First-principles data

BiSbNb2O8 (space group I-4) / r2SCAN+D3(BJ)-ATM / cell volume per atom 12.9 Å³/atom
Pd$_2$AgAu (space group P2/m) / SevenNet-0 (machine-learned potential) (remark: without LO-TO splitting) / top zone-centre optical mode 177 cm-1
BaAg$_5$ (space group F$\bar{4}$3m) / PET-OMat-S (machine-learned potential) / cell volume per atom 22.7 Å³/atom [observed: BaAg5 (P6/mmm): volume 21.94 Å³/atom (diffraction)]
Ga3PAs2 (space group P3m1) / DFT (r2SCAN) / cell volume per atom 21.9 Å³/atom